First-principles data

Crystal  Symmetry  Case  Functional  Remark  Result  expt.
In4Al2P3Sb3  P3m1  -  PET-OMat-S (machine-learned potential)  -  formation energy -0.17 eV per atom  -
In2GaAlO6  R3  -  GW (G0W0 from PBEsol)  -  theoretical band gap 3.80 eV  -
PbBe2Ge2  P4/nmm  -  DFT (PBEsol)  doubtful: the k-mesh, or the interpolation on it, may be too coarse  density of states within about 0.2 eV of the Fermi level 0.225 states/eV per atom  -
SnGe3  R3m  -1% biaxial strain in the (11-20) plane  GFN1-xTB (tight binding)  -  volume 25.9 Å³ per atom  -
BaSrIn6  Fm-3m  on the lattice of BaSrPb6  DFT (PBE)  doubtful  density of states within about 0.2 eV of the Fermi level 0.652 states/eV per atom  -
SnGeO4  Cmmm  at 7.5 GPa  DFT (PBEsol)  -  volume 10.4 Å³ per atom  -
In3B5N8  P3m1  -  r2SCAN+D3(BJ)-ATM+SOC  doubtful: it includes the strain energy of another functional's geometry  formation energy 0.12 eV per atom  -
Pb3SiC2  P3m1  at 3 GPa  DFT (PBE)  -  volume 20.1 Å³ per atom  -
WVS2Se2  P3m1  -1% biaxial strain in the (0001) plane  vdW-DF-cx  -  net magnetic moment 0.13 μB per atom  -
Sn2Si3Ge5  Imm2  +2% biaxial strain in the (001) plane, other dimensions held  DFT (PBE)  -  mean distance to the nearest neighbour 2.496 Å; shortest distance from Ge to its first shell of neighbours 2.446 Å; longest distance from Ge to its first shell of neighbours 2.713 Å  -
Ba2TiSnO6  P4/mmm  -  AM05  -  mean electron effective mass 0.39 electron masses  -
ceria (CeO2)  Fm-3m  -1% biaxial strain in the (001) plane  DFT (PBEsol)  -  theoretical smallest direct gap 2.086 eV  unstrained CeO2 (cubic fluorite, Fm-3m): smallest direct gap 3.27 eV (powder, UV-vis absorption)
GeSi3O8  C2  -2.4% uniaxial strain along [010]  HSE06@PBE  -  theoretical smallest direct gap 6.755 eV  -
MnP-type PtGe  Pnma  -  MACE-MPA-0 (machine-learned potential)  -  formation energy -0.49 eV per atom  formation enthalpy -0.47 eV per atom (by direct synthesis calorimetry)
Mn5Si3  P63/mcm  -1.5% biaxial strain in the (0001) plane  DFT (PBEsol)  -  density of states within about 0.4 eV of the Fermi level 1.165 states/eV per atom; energy relative to the unstrained cell 8.851 meV/atom; mean in-plane stress, positive in tension -8.254 GPa  -
SiSn  Cm  -1.5% biaxial strain in the (001) plane  r2SCAN meta-GGA  -  volume 26.4 Å³ per atom  -